CoTeO3 (cobalt tellurite) in Pnma by r²SCAN -> volume 12 Å³ per atom
TlVO3 (thallium metavanadate) in Pbcm, (120) face by r²SCAN+rVV10 -> surface energy 0.4 J/m²
CsCl-type ZrPd(110) slab by r²SCAN -> surface energy 1.5 J/m²
ZrIn3 in I4/mmm, (001) surface by r²SCAN (remark: on the ZrIn side of (001), next to Zr) -> energy of NH3's fragments side by side in r2SCAN -0.60 eV
Ta2NbIr in Fm-3m by r²SCAN -> formation energy -0.4 eV per atom
InSnBi intermetallic in Pnma by r²SCAN+rVV10 -> volume 29 Å³ per atom
K16Bi7InCl40 (potassium bismuth indium chloride) in Cm by HSEsol -> calculated band gap 4.3 eV
CsI5 (cesium iodide) in Cmcm, (021) face by r²SCAN+rVV10 -> surface energy 0.2 J/m²
CuB11S12O54 in P1 by r²SCAN+rVV10 -> volume 11 Å³ per atom
La3Pd3Al in Cmcm by r²SCAN -> magnetic moment 0.0 μB per atom
Sc2CSe in P63/mmc by HSE -> volume 16 Å³ per atom
HgCd2S3 (mercury cadmium sulfide) in Cc, Na substitutional on Cd (Na_Cd) by the study of a defect (r²SCAN+rVV10, against HSE06's band edges) -> defect's formation energy in mid-gap, under the growth that favours it 0.78 eV
ordered Hg0.25Zn0.75Te in Pmn21, Ag substitutional on Zn (Ag_Zn) by r²SCAN+rVV10, against HSE06's band edges -> defect's acceptor level, above the valence-band top 0.07 eV, defect's deepest level, from the nearer band edge 0.07 eV
alpha-aluminium fluoride by r²SCAN -> density 3.24 g/cm³, energy above competing phases -3833 meV/atom, cohesive energy 5.43 eV/atom; vs lab value: density 3.1 g/cm³ (trigonal), cohesive energy 2067.5 kJ/mol (298 K, standard enthalpy of atomisation)
Mo3Zn3N (molybdenum zinc nitride) in Fd-3m by GGA-PBEsol -> formation energy -0.3 eV per atom
As2TeSe2 in C2/m, start: r²SCAN by GW (G₀W₀@r²SCAN) -> calculated band gap 1.2 eV; vs lab value: As2TeSe2 (amorphous): optical gap 1.0 eV (298 K, glass; edge at 15% transmission, 0.178 cm thick (absorption about 8 cm-1), optical transmission)
Mg3GaN in Pm-3m by r²SCAN -> density 3.37 g/cm³, energy above competing phases 91 meV/atom, cohesive energy 3.00 eV/atom, states at Fermi level 0.27 per eV per atom
MoRu intermetallic in Cmmm by r²SCAN -> volume 15 Å³ per atom
ScP3O9 (scandium metaphosphate) in Cc by r²SCAN -> volume 13 Å³ per atom; vs lab value: ScP3O9 (I-43d): volume 14.33 Å³/atom (diffraction)
Cu3VO6 (copper vanadium oxide) in Cmc21 by r²SCAN+U -> density 4.49 g/cm³, energy above competing phases 64 meV/atom
CaNbPd6 intermetallic in P4/mmm by r²SCAN -> volume 16 Å³ per atom
Ba3Si4P6 in P21/m by DD-r²SCANH with spin-orbit coupling -> excess of the least direct gap over the band gap by DD-r2SCANH 0.00 eV
Ag3SbS4 in Pmn21 by r²SCAN with spin-orbit coupling -> band gap with spin-orbit coupling in r2SCAN 0.51 eV
monoclinic lithium boron nitride by HSE -> magnetic moment 0.0 μB per atom